Q: What does r2SCAN meta-GGA give for cotunnite-type ZrO2 (space group Pnma)?
A: The theoretical E$_g$ is 3.45 eV.
Experimentally, ZrO2 (phase not stated) has a band gap of 5.6 eV (nominal reported gap).

Task: estimate the HSE06 hybrid DFT result for triclinic NbSiCl$_8$ (space group P$\bar{1}$).
Answer: theoretical E$_g$ 2.20 eV

Task: estimate the HSE06 hybrid DFT result for PdPtSe2 (space group Pmna).
Answer: theoretical E$_g$ 0.43 eV

Task: estimate the r2SCAN meta-GGA result for hexagonal LaCoNi$_4$ (space group P6/mmm).
Answer: theoretical E$_g$ 0.00 eV

Q: What does HSE06 hybrid DFT give for BaPtO3 (barium platinate) (space group C2/m)?
A: The theoretical E$_g$ is 3.53 eV.

Q: What does HSE06 hybrid DFT give for trigonal NaZnAlAs$_2$ (space group P3m1)?
A: The theoretical E$_g$ is 1.37 eV.

Q: What does DFT (PBE) give for guyanaite (chromium(III) oxide hydroxide) (space group Pnnm)?
A: The theoretical E$_g$ is 1.64 eV.
Measurements on CrO2H (phase not stated) find an optical gap of 3.0 eV (n-type inner layer of passive film on Cr, pH 8.5 buffer, photocurrent spectroscopy).

Task: estimate the HSE06 hybrid DFT result for NaMn2HO2 (space group Cmc21).
Answer: theoretical E$_g$ 3.60 eV

Task: estimate the HSE06 hybrid DFT result for orthorhombic BaCuScS$_3$ (space group Cmcm).
Answer: theoretical E$_g$ 1.75 eV
As measured, it has an optical gap of 2.06 eV (at an unstated temperature, by diffuse reflectance, on a powder).

Task: estimate the DFT (PBEsol) result for orthorhombic MgMn$_2$B$_2$ (space group Cmmm).
Answer: theoretical E$_g$ 0.00 eV

Q: What does HSE06 hybrid DFT give for Ca2H3Br (space group R-3m)?
A: The theoretical E$_g$ is 1.13 eV.

Task: estimate the r2SCAN+rVV10 result for RhVO4 (space group P-421m).
Answer: theoretical E$_g$ 0.33 eV

Task: estimate the r2SCAN meta-GGA result for Cs2GdYCl6 (space group Fm-3m).
Answer: theoretical E$_g$ 0.00 eV

Task: estimate the HSE06 hybrid DFT result for rhombohedral Mg$_3$PN (space group R$\bar{3}$c).
Answer: theoretical E$_g$ 2.39 eV

Q: What does r2SCAN meta-GGA give for LiFeSe2 (space group Pna21)?
A: The theoretical E$_g$ is 1.14 eV.

Task: estimate the HSE06 hybrid DFT result for rhombohedral MgAl$_2$O(BO$_3$)$_2$ (space group R$\bar{3}$).
Answer: theoretical E$_g$ 6.80 eV

Q: What does G0W0 with spin-orbit coupling give for PbBrCl (space group P-62m)?
A: The theoretical E$_g$ is 3.60 eV.

Q: What does HSE06 hybrid DFT give for monoclinic Nb$_2$Mo$_2$O$_{11}$ (space group C2)?
A: The theoretical E$_g$ is 3.13 eV.

Q: What does evGW0 give for monoclinic TaI$_3$Br (space group Cm)?
A: The theoretical E$_g$ is 1.87 eV.

Q: What does HSE06 hybrid DFT give for orthorhombic IrSbP (space group P2$_1$2$_1$2)?
A: The theoretical E$_g$ is 0.69 eV.

Task: estimate the DFT (PBE) result for trigonal Ac$_2$GeCl$_2$ (space group P$\bar{3}$m1).
Answer: theoretical E$_g$ 0.56 eV

Task: estimate the HSE06 hybrid DFT result for trigonal ordered K$_{1.5}$Li$_{0.5}$CrO$_4$ (space group P$\bar{3}$m1).
Answer: theoretical E$_g$ 4.39 eV

Task: estimate the r2SCAN+U result for monoclinic Ni$_2$Mn$_3$F$_{10}$ (space group C2/m).
Answer: theoretical E$_g$ 3.46 eV

Task: estimate the r2SCAN+rVV10 result for hexagonal NbI (space group P6$_3$/m).
Answer: theoretical E$_g$ 0.00 eV